Relaxed structures from a DFT study of Er on Si's site in ZrSiO4 (I41/amd)

They can include metastable forms and reference structures, such as a clean host or a free molecule. Learned potentials proposed many of the starting structures, and made any amorphous part.

A periodic cell (ErO168Si41Zr42, charge -1), relaxed in r2SCAN with forces of up to 0.13 eV/Å left:
252
Lattice="-13.2452 0 5.988 -6.6226 -13.2452 0 3.3113 3.3113 14.9701" pbc="T T T"
O -4.529 -8.266 0.318
O -6.923 -13.024 0.737
Si -3.31 -4.975 0.748
O -6.671 -10.312 0.922
O -9.881 -12.82 1.798
O -3.311 -6.193 1.822
O -3.322 -3.757 1.823
Er -6.377 -11.815 2.236
Si -6.622 -4.976 2.239
Zr -3.294 -1.652 2.232
O -7.845 -8.293 2.667
O -5.399 -8.336 2.692
O -5.389 -1.658 2.67
O -1.235 -1.656 2.669
O -12.033 -11.598 3.328
O -7.84 -4.966 3.317
O -5.405 -4.96 3.315
O -7.892 -11.56 3.555
Si -6.633 -8.281 3.746
Zr -9.929 -4.976 3.738
Zr -3.318 -4.96 3.736
Si -6.605 -1.657 3.744
Zr -9.88 -11.585 3.804
O -9.949 -9.487 4.187
O -9.932 -7.054 4.175
O -3.325 -7.037 4.181
O -9.906 -2.885 4.164
O -3.31 -2.878 4.17
O -3.323 -0.439 4.172
O -13.255 -9.514 4.82
O -13.242 -7.083 4.815
O -6.616 -7.033 4.796
O -6.616 -2.873 4.818
O -6.616 -0.441 4.82
O 0.022 -0.412 4.803
O -6.686 -9.435 4.893
Zr -13.243 -11.598 5.24
Zr -13.245 -5.013 5.242
Zr -6.625 -4.963 5.231
Si -9.922 -1.659 5.229
Si -3.31 -1.656 5.239
Zr -6.607 -11.536 5.336
Si -9.941 -8.268 5.252
O -17.806 -11.611 5.684
O -15.35 -11.62 5.692
O -11.173 -11.589 5.697
O -11.154 -4.974 5.662
O -8.715 -4.96 5.669
O -4.536 -4.954 5.663
O -2.09 -4.956 5.662
O -8.729 -11.575 5.777
O -15.334 -8.282 6.308
O -11.163 -8.274 6.323
O -8.732 -8.251 6.338
O -4.52 -8.287 6.323
O -11.143 -1.681 6.291
O -4.526 -1.656 6.318
O -2.086 -1.652 6.308
O -8.714 -1.62 6.318
Zr -13.257 -1.708 6.592
Zr -13.252 -8.297 6.744
Zr -6.629 -8.259 6.742
Si -9.939 -4.958 6.737
Si -3.313 -4.96 6.729
Zr -6.617 -1.652 6.737
Si -16.577 -11.578 6.753
Si -9.97 -11.582 6.786
O -13.24 -10.376 7.171
O -6.626 -10.349 7.215
O -13.247 -6.216 7.166
O -6.63 -6.175 7.152
O -13.242 -3.787 7.156
O -6.636 -3.736 7.16
O -6.612 0.432 7.171
O -0.026 0.425 7.2
O -16.564 -10.352 7.813
O -9.942 -6.172 7.816
O -3.316 -6.179 7.799
O -9.948 -3.733 7.806
O -3.313 -3.74 7.801
O -9.971 -10.36 7.854
O -3.346 0.438 7.851
O -10.085 0.467 7.851
Si -13.226 -11.593 8.243
Zr -16.566 -8.286 8.246
Zr -9.94 -8.271 8.245
Zr -3.305 -8.28 8.24
Si -13.25 -4.992 8.232
Si -6.633 -4.958 8.226
Zr -9.945 -1.64 8.233
Zr -3.309 -1.647 8.237
Si 0.007 1.653 8.255
O -12.052 -1.507 8.619
O -14.463 -8.274 8.657
O -12.027 -8.281 8.672
O -7.846 -8.267 8.664
O -5.399 -8.272 8.663
O -5.408 -1.656 8.658
O -1.219 -1.667 8.652
O -7.853 -1.64 8.659
O -14.432 -11.595 9.317
O -12.007 -11.587 9.318
O -14.467 -4.978 9.306
O -12.031 -4.98 9.306
O -7.853 -4.959 9.298
O -5.411 -4.965 9.289
O 1.243 1.643 9.297
O -1.212 1.653 9.326
Si -13.251 -8.278 9.737
Si -6.622 -8.28 9.729
Zr -9.942 -4.963 9.729
Zr -3.313 -4.956 9.702
Si 0.001 -1.666 9.722
Si -13.254 -1.635 9.715
Si -6.629 -1.649 9.729
O -18.437 -11.293 9.752
Zr -3.3 1.661 9.752
Zr -16.504 -11.57 9.881
O -3.31 -7.055 10.132
O -9.972 -2.869 10.147
O -3.314 -2.863 10.137
O -16.444 -9.467 10.195
O -9.929 -9.492 10.171
O -9.938 -7.053 10.162
O -9.907 -0.44 10.177
O -3.304 -0.432 10.167
O -13.245 -9.494 10.814
O -6.625 -9.505 10.795
O -13.251 -7.056 10.806
O -6.634 -7.056 10.795
O -13.215 -2.864 10.776
O -6.635 -2.872 10.794
O -6.615 -0.435 10.807
O 0 -0.449 10.793
Si -9.938 -8.271 11.235
Si -3.306 -8.277 11.201
Si -16.537 -8.249 11.247
Zr -13.248 -4.962 11.22
Zr -6.628 -4.963 11.215
Si -9.932 -1.662 11.238
Si -3.309 -1.658 11.227
Zr 0.014 1.644 11.218
Zr -6.584 1.657 11.23
O -11.158 -4.971 11.65
O -8.725 -4.961 11.641
O -4.537 -4.917 11.6
O -2.09 -4.922 11.601
O -15.277 -11.594 11.715
O -4.511 1.654 11.66
O -2.079 1.659 11.66
O -17.743 -11.681 11.885
O -4.55 -8.275 12.243
O -11.157 -8.273 12.304
O -8.72 -8.277 12.307
O -15.327 -8.235 12.331
O -8.707 -1.68 12.303
O -4.531 -1.661 12.294
O -2.087 -1.669 12.294
O -11.142 -1.65 12.319
Zr -13.24 -8.273 12.734
Zr -6.64 -8.278 12.717
Si -9.938 -4.977 12.721
Si -3.314 -4.93 12.668
Zr -6.616 -1.66 12.724
Zr -0.001 -1.671 12.716
Zr -13.238 -1.642 12.716
Si -3.293 1.651 12.734
Si -9.848 1.629 12.819
O -6.602 -10.388 13.138
O -13.234 -6.179 13.142
O -6.648 -6.175 13.122
O -13.239 -3.74 13.134
O -6.629 -3.747 13.136
O -0.029 0.418 13.118
O -13.203 -10.367 13.153
O -6.586 0.431 13.153
O -3.322 -6.175 13.67
O -9.928 -10.372 13.8
O -9.936 -6.199 13.792
O -9.934 -3.763 13.796
O -3.31 -3.732 13.764
O -3.298 0.427 13.797
O -16.463 -10.373 13.852
O -9.795 0.407 13.878
Zr -3.367 -8.297 14.122
Zr -9.936 -8.287 14.233
Si -13.238 -4.958 14.21
Si -6.636 -4.967 14.209
Zr -9.923 -1.684 14.239
Zr -3.305 -1.666 14.228
Si -0.014 1.628 14.2
Si -6.584 1.656 14.219
O -5.467 -8.223 14.565
O -12.022 -1.666 14.642
O -7.83 -1.683 14.648
O -5.396 -1.665 14.641
O -1.213 -1.66 14.64
O -14.457 -8.272 14.654
O -12.024 -8.276 14.651
O -7.868 -8.29 14.666
O -14.462 -4.964 15.273
O -12.023 -4.966 15.289
O -7.852 -4.979 15.286
O -5.418 -4.954 15.273
O 1.199 1.534 15.256
O -5.37 1.649 15.295
O -7.793 1.662 15.294
O -1.226 1.663 15.278
Si -13.24 -8.28 15.726
Si -6.62 -8.276 15.714
Zr -9.931 -4.991 15.718
Zr -3.32 -5.018 15.65
Si -6.61 -1.674 15.718
Zr -9.898 1.623 15.72
Zr -3.293 1.65 15.726
O -16.544 -9.513 16.148
O -9.932 -2.912 16.144
O -3.306 -2.876 16.138
O -9.939 -0.486 16.146
O -3.308 -0.436 16.145
O -9.946 -9.506 16.154
O -9.948 -7.072 16.151
O -13.237 -9.502 16.792
O -13.237 -7.059 16.794
O -6.607 -7.063 16.794
O -13.241 -2.885 16.782
O -6.615 -2.89 16.792
O -6.603 -0.452 16.786
Si -9.937 -8.289 17.231
Zr -13.245 -4.974 17.207
Zr -6.61 -4.986 17.217
Si -9.933 -1.697 17.22
Zr -6.593 1.643 17.199
O -11.155 -4.984 17.641
O -8.713 -4.986 17.642
O -8.681 1.519 17.562
O -11.143 1.562 17.586
O -4.513 1.65 17.644
O -15.325 -8.254 18.247
O -11.166 -8.286 18.299
O -11.154 -1.701 18.289
O -8.709 -1.696 18.285
Si -9.902 1.566 18.623
Zr -13.257 -8.288 18.722
Si -9.933 -4.99 18.711
O -13.253 -6.197 19.141
O -13.244 -3.76 19.127
O -6.627 2.863 19.118
O -9.84 2.838 19.56
O -9.925 0.371 19.725
Si -13.245 -4.973 20.21
O -12.025 -1.671 20.632

A periodic cell (ErO168Si41Zr42, charge -1), relaxed in r2SCAN with forces of up to 0.11 eV/Å left:
252
Lattice="-13.2452 0 5.988 -6.6226 -13.2452 0 3.3113 3.3113 14.9701" pbc="T T T"
O -4.517 -8.233 0.296
Si -3.308 -4.966 0.747
O -6.626 -12.967 0.812
O -6.619 -10.209 0.802
O -9.888 -12.812 1.826
O -3.31 -6.186 1.819
O -3.308 -3.746 1.819
Er -6.641 -11.582 2.242
Si -6.619 -4.95 2.242
Zr -3.292 -1.643 2.247
O -7.843 -8.325 2.664
O -5.403 -8.319 2.663
O -5.391 -1.648 2.672
O -1.218 -1.613 2.667
O -12.06 -11.59 3.328
O -7.837 -4.959 3.317
O -5.4 -4.955 3.315
O -8.008 -11.589 3.688
Si -6.622 -8.287 3.735
Zr -9.929 -4.973 3.738
Zr -3.311 -4.965 3.733
Si -6.609 -1.651 3.745
Zr -9.965 -11.589 3.865
O -9.978 -9.484 4.196
O -9.92 -7.053 4.175
O -3.325 -7.048 4.17
O -9.909 -2.882 4.151
O -3.297 -2.882 4.172
O -3.352 -0.449 4.193
O -13.249 -9.507 4.819
O -6.623 -9.479 4.847
O -13.241 -7.074 4.814
O -6.623 -7.051 4.794
O -6.613 -2.874 4.812
O -0.001 -0.454 4.848
O -6.621 -0.436 4.822
Zr -13.271 -11.593 5.247
Zr -13.242 -4.997 5.245
Zr -6.624 -4.965 5.23
Si -9.917 -1.664 5.225
Si -9.943 -8.265 5.256
Si -3.318 -1.669 5.252
Zr -6.631 -11.589 5.354
O -17.767 -11.591 5.628
O -15.342 -11.59 5.684
O -11.199 -11.585 5.725
O -11.151 -4.971 5.662
O -8.714 -4.962 5.664
O -4.534 -4.961 5.657
O -2.089 -4.963 5.657
O -8.744 -11.585 5.862
O -15.331 -8.291 6.305
O -11.16 -8.26 6.332
O -8.725 -8.276 6.331
O -4.526 -8.278 6.323
O -11.137 -1.699 6.285
O -4.536 -1.672 6.327
O -2.1 -1.653 6.327
O -8.705 -1.644 6.305
Zr -13.239 -1.68 6.627
Si -16.578 -11.589 6.743
Zr -13.25 -8.293 6.745
Zr -6.628 -8.276 6.735
Si -9.934 -4.96 6.737
Si -3.312 -4.962 6.722
Zr -6.625 -1.656 6.742
Si -10.002 -11.581 6.827
O -6.633 -6.188 7.145
O -13.25 -10.373 7.175
O -6.633 -10.353 7.216
O -13.248 -6.212 7.165
O -13.243 -3.782 7.156
O -6.636 -3.747 7.151
O -6.627 0.432 7.175
O -0.007 0.423 7.216
O -16.612 -10.367 7.812
O -9.936 -6.178 7.812
O -3.31 -6.181 7.791
O -9.935 -3.741 7.809
O -3.314 -3.743 7.796
O -9.987 0.436 7.812
O -10.019 -10.355 7.886
O -3.397 0.437 7.883
Si -13.245 -11.593 8.247
Zr -16.572 -8.289 8.231
Zr -3.309 -8.276 8.231
Si -13.246 -4.987 8.231
Si -6.635 -4.969 8.217
Zr -9.947 -1.64 8.232
Zr -3.317 -1.645 8.247
Zr -9.942 -8.268 8.255
Si -0.006 1.657 8.266
O -14.474 -8.284 8.661
O -12.033 -8.276 8.673
O -7.849 -8.27 8.664
O -5.403 -8.272 8.66
O -7.85 -1.656 8.655
O -5.412 -1.66 8.663
O -1.221 -1.659 8.658
O -12.023 -1.614 8.653
O -14.452 -11.59 9.318
O -12.031 -11.587 9.33
O -14.465 -4.98 9.304
O -12.027 -4.982 9.306
O -7.849 -4.968 9.296
O -5.41 -4.971 9.275
O -1.229 1.657 9.33
O 1.229 1.659 9.309
O -18.504 -11.592 9.664
Si -13.257 -8.28 9.736
Si -6.625 -8.277 9.73
Zr -9.938 -4.959 9.727
Zr -3.311 -4.945 9.686
Si -6.634 -1.652 9.73
Si 0.002 -1.656 9.724
Si -13.243 -1.647 9.725
Zr -16.544 -11.589 9.843
Zr -9.945 -11.579 9.771
O -3.313 -7.043 10.127
O -3.312 -2.851 10.134
O -16.521 -9.484 10.178
O -9.927 -9.485 10.186
O -9.935 -7.048 10.164
O -9.946 -2.882 10.16
O -9.895 -0.449 10.179
O -3.306 -0.423 10.178
O -13.248 -9.494 10.815
O -6.627 -9.499 10.799
O -13.255 -7.059 10.805
O -6.628 -7.054 10.797
O -13.244 -2.883 10.783
O -6.638 -2.874 10.797
O -6.625 -0.437 10.808
O -0.002 -0.438 10.797
Si -16.552 -8.262 11.235
Si -9.931 -8.261 11.244
Si -3.316 -8.268 11.19
Zr -13.244 -4.967 11.219
Zr -6.626 -4.963 11.207
Si -9.927 -1.668 11.24
Si -3.308 -1.65 11.23
Zr -6.609 1.656 11.228
Zr 0.004 1.652 11.227
O -8.718 -4.967 11.646
O -4.537 -4.877 11.573
O -2.084 -4.879 11.573
O -15.298 -11.593 11.702
O -11.155 -4.969 11.651
O -4.523 1.665 11.67
O -2.086 1.665 11.669
O -17.757 -11.592 11.839
O -4.548 -8.268 12.243
O -15.334 -8.258 12.309
O -11.153 -8.264 12.31
O -8.711 -8.262 12.315
O -11.145 -1.657 12.315
O -8.709 -1.673 12.314
O -4.531 -1.65 12.296
O -2.085 -1.655 12.297
Si -3.31 -4.9 12.631
Zr -13.243 -8.276 12.729
Zr -6.624 -8.275 12.726
Si -9.934 -4.971 12.721
Zr -13.244 -1.656 12.722
Zr -6.62 -1.659 12.724
Zr 0.004 -1.659 12.716
Si -3.302 1.666 12.739
Si -9.872 1.651 12.799
O -6.613 -10.376 13.139
O -13.232 -6.185 13.139
O -6.62 -6.179 13.131
O -13.236 -3.745 13.134
O -6.636 -3.746 13.131
O -0.011 0.431 13.138
O -13.221 -10.366 13.154
O -6.599 0.432 13.153
O -3.312 -6.159 13.596
O -3.309 -3.706 13.738
O -9.927 -10.358 13.805
O -9.933 -6.189 13.795
O -9.931 -3.756 13.796
O -3.302 0.444 13.803
O -16.469 -10.366 13.851
O -9.847 0.423 13.856
Zr -3.314 -8.276 14.106
Zr -9.934 -8.273 14.232
Si -13.233 -4.964 14.206
Si -6.634 -4.962 14.207
Zr -9.926 -1.672 14.235
Zr -3.306 -1.636 14.224
Si -0.005 1.649 14.212
Si -6.594 1.655 14.22
O -14.461 -8.269 14.646
O -12.024 -8.275 14.648
O -5.421 -8.277 14.615
O -12.021 -1.663 14.646
O -7.831 -1.677 14.65
O -5.396 -1.66 14.642
O -1.214 -1.648 14.642
O -7.849 -8.278 14.668
O -14.458 -4.965 15.263
O -12.019 -4.965 15.285
O -7.847 -4.983 15.287
O -5.415 -4.927 15.267
O 1.214 1.611 15.271
O -7.806 1.654 15.294
O -5.377 1.655 15.294
O -1.22 1.67 15.289
Zr -3.311 -4.941 15.597
Si -13.244 -8.278 15.719
Si -6.613 -8.28 15.727
Zr -9.927 -4.977 15.718
Si -6.611 -1.67 15.719
Zr -9.909 1.633 15.719
Zr -3.297 1.667 15.729
O -16.56 -9.504 16.137
O -9.949 -7.061 16.147
O -9.929 -2.899 16.144
O -3.308 -2.843 16.134
O -9.93 -0.472 16.144
O -3.306 -0.413 16.148
O -9.946 -9.494 16.15
O -13.243 -9.501 16.784
O -13.245 -7.053 16.782
O -6.577 -7.06 16.798
O -13.236 -2.875 16.782
O -6.612 -2.886 16.794
O -6.605 -0.448 16.785
Si -9.955 -8.277 17.225
Zr -13.239 -4.963 17.195
Zr -6.608 -4.984 17.218
Si -9.929 -1.683 17.22
Zr -6.603 1.648 17.201
O -11.147 -4.976 17.637
O -8.709 -4.978 17.639
O -11.152 1.564 17.586
O -8.697 1.564 17.582
O -4.516 1.662 17.643
O -15.328 -8.269 18.229
O -11.179 -8.278 18.292
O -11.151 -1.681 18.287
O -8.707 -1.684 18.287
Si -9.924 1.586 18.64
Zr -13.255 -8.278 18.711
Si -9.928 -4.981 18.711
O -13.249 -6.179 19.119
O -13.226 -3.745 19.118
O -6.623 2.866 19.12
O -9.926 2.85 19.596
O -9.926 0.388 19.738
Si -13.232 -4.961 20.194
O -12.024 -1.664 20.63

A periodic cell (ErO168Si41Zr42, charge -1), relaxed in r2SCAN:
252
Lattice="-13.2452 0 5.988 -6.6226 -13.2452 0 3.3113 3.3113 14.9701" pbc="T T T"
O -4.523 -8.254 0.303
Si -3.306 -4.975 0.743
O -6.704 -13.007 0.758
O -6.642 -10.262 0.856
O -9.863 -12.815 1.817
O -3.308 -6.195 1.816
O -3.309 -3.753 1.815
Er -6.583 -11.695 2.247
Si -6.618 -4.969 2.235
Zr -3.287 -1.65 2.236
O -7.844 -8.319 2.666
O -5.403 -8.331 2.668
O -5.384 -1.654 2.667
O -1.218 -1.624 2.658
O -12.049 -11.601 3.325
O -7.836 -4.967 3.311
O -5.398 -4.962 3.308
O -7.984 -11.519 3.652
Si -6.625 -8.288 3.736
Zr -9.926 -4.98 3.732
Zr -3.312 -4.968 3.73
Si -6.604 -1.658 3.739
Zr -9.944 -11.589 3.845
O -9.981 -9.489 4.19
O -9.921 -7.059 4.171
O -3.326 -7.052 4.169
O -9.9 -2.89 4.151
O -3.296 -2.882 4.164
O -3.336 -0.447 4.179
O -13.248 -9.517 4.813
O -13.243 -7.085 4.808
O -6.619 -7.046 4.789
O -6.611 -2.878 4.809
O -6.616 -0.442 4.815
O 0.003 -0.431 4.812
O -6.633 -9.461 4.868
Zr -13.264 -11.602 5.242
Zr -13.241 -5.012 5.236
Zr -6.622 -4.969 5.224
Si -9.916 -1.668 5.221
Si -3.311 -1.666 5.241
Zr -6.623 -11.563 5.346
Si -9.944 -8.27 5.252
O -17.778 -11.599 5.642
O -15.344 -11.608 5.683
O -11.192 -11.592 5.709
O -11.15 -4.978 5.657
O -8.712 -4.966 5.661
O -4.532 -4.961 5.654
O -2.088 -4.965 5.655
O -8.742 -11.602 5.834
O -15.334 -8.294 6.303
O -11.162 -8.265 6.326
O -8.727 -8.276 6.327
O -4.522 -8.286 6.321
O -11.136 -1.705 6.281
O -4.53 -1.67 6.316
O -2.091 -1.655 6.314
O -8.705 -1.638 6.304
Zr -13.238 -1.709 6.602
Si -16.577 -11.59 6.743
Zr -13.252 -8.302 6.74
Zr -6.627 -8.271 6.733
Si -9.933 -4.965 6.732
Si -3.31 -4.966 6.721
Zr -6.62 -1.659 6.736
Si -9.996 -11.591 6.811
O -6.63 -6.186 7.144
O -13.24 -3.791 7.15
O -13.248 -10.381 7.171
O -6.634 -10.356 7.21
O -13.247 -6.221 7.162
O -6.634 -3.747 7.151
O -6.621 0.425 7.171
O -0.012 0.42 7.2
O -16.589 -10.367 7.808
O -9.936 -6.181 7.81
O -3.311 -6.185 7.79
O -9.936 -3.743 7.803
O -3.311 -3.748 7.795
O -10.018 0.439 7.819
O -10.001 -10.363 7.869
O -3.386 0.429 7.87
Si -13.239 -11.6 8.243
Zr -16.571 -8.295 8.232
Zr -9.94 -8.274 8.247
Zr -3.306 -8.283 8.231
Si -13.245 -4.995 8.227
Si -6.631 -4.968 8.218
Zr -3.313 -1.654 8.239
Zr -9.943 -1.645 8.226
Si -0.001 1.65 8.255
O -1.218 -1.667 8.65
O -12.028 -1.588 8.634
O -14.471 -8.287 8.656
O -12.03 -8.286 8.668
O -7.846 -8.271 8.659
O -5.402 -8.277 8.656
O -7.85 -1.656 8.654
O -5.409 -1.664 8.657
O -14.448 -11.6 9.314
O -12.024 -11.592 9.324
O -14.463 -4.982 9.299
O -12.026 -4.986 9.301
O -7.847 -4.969 9.294
O -5.408 -4.973 9.279
O -1.222 1.647 9.322
O 1.236 1.648 9.296
O -18.481 -11.492 9.683
Si -13.255 -8.285 9.732
Si -6.623 -8.283 9.726
Zr -9.937 -4.965 9.723
Zr -3.31 -4.958 9.692
Si -6.63 -1.658 9.726
Si 0.004 -1.666 9.718
Si -13.242 -1.645 9.714
Zr -16.532 -11.588 9.847
Zr -3.314 1.658 9.761
O -3.311 -7.057 10.125
O -3.312 -2.864 10.131
O -16.498 -9.486 10.179
O -9.925 -9.493 10.176
O -9.934 -7.055 10.159
O -9.955 -2.881 10.151
O -9.898 -0.449 10.171
O -3.302 -0.433 10.171
O -13.248 -9.499 10.81
O -6.626 -9.505 10.795
O -13.253 -7.062 10.8
O -6.63 -7.061 10.794
O -13.232 -2.875 10.776
O -6.634 -2.88 10.793
O -6.62 -0.443 10.804
O 0 -0.449 10.792
Si -16.547 -8.266 11.235
Si -9.931 -8.27 11.236
Si -3.312 -8.279 11.192
Zr -13.244 -4.968 11.215
Zr -6.625 -4.97 11.21
Si -9.927 -1.668 11.232
Si -3.307 -1.661 11.225
Zr 0.01 1.644 11.217
Zr -6.601 1.65 11.226
O -11.155 -4.974 11.646
O -8.718 -4.97 11.641
O -4.535 -4.905 11.585
O -2.085 -4.907 11.584
O -15.291 -11.6 11.695
O -4.518 1.653 11.663
O -2.082 1.659 11.661
O -17.752 -11.625 11.852
O -4.548 -8.271 12.242
O -15.33 -8.255 12.311
O -11.152 -8.273 12.305
O -8.712 -8.273 12.309
O -11.144 -1.654 12.307
O -8.707 -1.683 12.303
O -4.529 -1.662 12.292
O -2.085 -1.67 12.293
Si -3.31 -4.919 12.647
Zr -13.241 -8.28 12.726
Zr -6.627 -8.282 12.721
Si -9.934 -4.979 12.716
Zr -13.241 -1.652 12.712
Zr -6.617 -1.666 12.72
Zr 0.003 -1.669 12.713
Si -3.297 1.654 12.733
Si -9.861 1.639 12.799
O -13.211 -10.373 13.15
O -6.601 -10.385 13.132
O -13.23 -6.186 13.135
O -6.63 -6.185 13.128
O -6.63 -3.753 13.132
O -13.235 -3.746 13.13
O -6.593 0.426 13.15
O -0.019 0.421 13.129
O -3.312 -6.169 13.633
O -16.464 -10.373 13.845
O -9.926 -10.37 13.799
O -9.931 -6.199 13.789
O -9.932 -3.764 13.79
O -3.309 -3.725 13.75
O -3.296 0.431 13.796
O -9.827 0.411 13.855
Zr -3.327 -8.293 14.103
Zr -9.931 -8.285 14.23
Si -13.234 -4.966 14.204
Si -6.631 -4.97 14.207
Zr -9.924 -1.683 14.228
Zr -3.304 -1.657 14.222
Si -6.588 1.649 14.216
Si -0.001 1.639 14.203
O -14.457 -8.276 14.643
O -12.022 -8.282 14.645
O -5.433 -8.263 14.597
O -12.021 -1.67 14.637
O -7.829 -1.686 14.645
O -5.394 -1.67 14.637
O -1.212 -1.659 14.639
O -7.853 -8.295 14.665
O -14.458 -4.97 15.264
O -12.019 -4.97 15.281
O -7.848 -4.984 15.282
O -5.414 -4.946 15.27
O -5.371 1.646 15.29
O 1.216 1.58 15.26
O -7.799 1.652 15.291
O -1.213 1.67 15.283
Zr -3.314 -4.984 15.619
Si -13.241 -8.284 15.717
Si -6.614 -8.281 15.72
Zr -9.927 -4.989 15.713
Si -6.609 -1.679 15.714
Zr -9.903 1.622 15.711
Zr -3.291 1.654 15.723
O -16.552 -9.516 16.142
O -9.945 -9.505 16.149
O -9.945 -7.07 16.146
O -9.929 -2.912 16.138
O -3.307 -2.866 16.131
O -9.932 -0.486 16.133
O -3.303 -0.429 16.143
O -13.24 -9.507 16.783
O -13.238 -7.062 16.782
O -6.602 -7.063 16.791
O -13.236 -2.885 16.777
O -6.611 -2.895 16.789
O -6.601 -0.456 16.78
Si -9.947 -8.288 17.223
Zr -13.239 -4.975 17.197
Zr -6.608 -4.991 17.215
Si -9.929 -1.694 17.212
Zr -6.596 1.64 17.196
O -11.148 -4.989 17.634
O -8.708 -4.985 17.633
O -11.149 1.548 17.577
O -8.687 1.529 17.566
O -4.511 1.652 17.638
O -15.324 -8.262 18.232
O -11.174 -8.287 18.29
O -11.15 -1.696 18.281
O -8.705 -1.696 18.278
Si -9.914 1.566 18.622
Zr -13.256 -8.287 18.712
Si -9.927 -4.992 18.704
O -13.249 -6.192 19.124
O -13.233 -3.756 19.119
O -6.625 2.859 19.115
O -9.89 2.842 19.553
O -9.923 0.375 19.73
Si -13.239 -4.972 20.197
O -12.021 -1.671 20.627

A periodic cell (ErO64Si15Zr16, atomic moments summing to 1 μB), relaxed in r2SCAN with forces of up to 0.17 eV/Å left:
96
Lattice="6.6226 -6.6226 5.988 6.6226 6.6226 5.988 -6.6226 -6.6226 5.988" pbc="T T T"
O -1.241 -1.583 2.711
O 1.204 -1.6 2.667
Si 0 -1.628 3.75
Zr 3.208 1.659 3.782
O 3.347 -2.859 4.181
O 3.289 -0.427 4.194
O -0.007 -2.876 4.802
O 0.094 -0.485 4.893
Zr -0.01 -4.95 5.264
Si 3.34 -1.648 5.254
O -4.504 -5.047 5.599
O -2.092 -4.967 5.695
O 4.54 -4.978 5.658
O 2.093 -4.91 5.715
O 4.532 1.669 5.689
O 2.09 1.636 5.765
O 4.575 -1.6 6.305
O 2.142 -1.723 6.353
O 6.831 -3.425 6.503
Si -3.344 -4.974 6.736
Zr 0.012 -1.682 6.72
Zr 6.652 -1.404 6.736
Zr 6.611 5.106 6.729
Si 3.335 -4.992 6.752
Si 3.333 1.65 6.78
O 6.59 -6.116 6.983
O -0.01 -6.184 7.149
O -0.023 -3.755 7.158
O 6.594 0.561 7.218
O 6.601 2.978 7.19
O -3.356 -6.174 7.825
O 3.271 -6.211 7.808
O 3.581 -3.798 7.849
O -3.404 -3.729 7.775
O 3.384 0.414 7.835
O 3.333 2.871 7.847
Zr 3.307 -8.276 8.24
Zr -3.344 -8.25 8.246
Si -0.038 -4.974 8.235
Er 6.287 -4.449 8.212
Zr 3.314 -1.67 8.24
Si 6.614 1.793 8.277
O -1.242 -8.174 8.623
O 1.206 -8.213 8.613
O 5.456 -1.83 8.621
O -1.218 -1.691 8.626
O 1.237 -1.723 8.639
O 7.837 -1.663 8.663
O -1.254 -4.963 9.302
O 1.188 -4.948 9.299
O 5.399 1.713 9.345
O 7.827 1.706 9.351
O 7.839 -4.902 9.487
Si -0.014 -8.21 9.667
O 5.223 -5.308 9.667
Si 0.002 -1.709 9.686
Si 6.633 -1.658 9.75
Zr 3.322 1.648 9.748
Zr 9.921 1.672 9.768
Zr 3.254 -5.007 9.854
O 3.369 -0.469 10.133
O 3.273 -9.51 10.185
O 3.216 -7.085 10.165
O 3.289 -2.889 10.166
O 9.955 -2.864 10.15
O 9.92 -0.429 10.177
O -0.08 -9.599 10.495
O 0.007 -0.478 10.716
O 0.013 -7.055 10.806
O -0.017 -2.881 10.794
O 6.568 -2.9 10.781
O 6.593 -0.429 10.785
Zr 0.023 -11.684 11.109
Si 3.294 -8.281 11.242
Zr -0.051 -4.884 11.222
Si 3.306 -1.666 11.232
Si 9.929 -1.659 11.234
Zr 6.607 -5.027 11.29
O 2.028 -4.968 11.709
O 4.483 -4.916 11.819
O 4.529 -8.271 12.293
O 2.094 -8.18 12.321
O 4.514 -1.671 12.311
O 8.691 -1.689 12.279
O 2.078 -1.63 12.286
O 11.141 -1.647 12.312
Zr 6.606 -1.657 12.711
Si 3.235 -4.946 12.808
O 6.617 -6.222 13.161
O 6.616 -3.736 13.177
O 3.228 -6.177 13.861
O 3.21 -3.723 13.866
Zr 3.324 -8.275 14.231
Si 6.613 -4.985 14.203
O 5.376 -5.028 15.248
O 7.859 -5.035 15.238
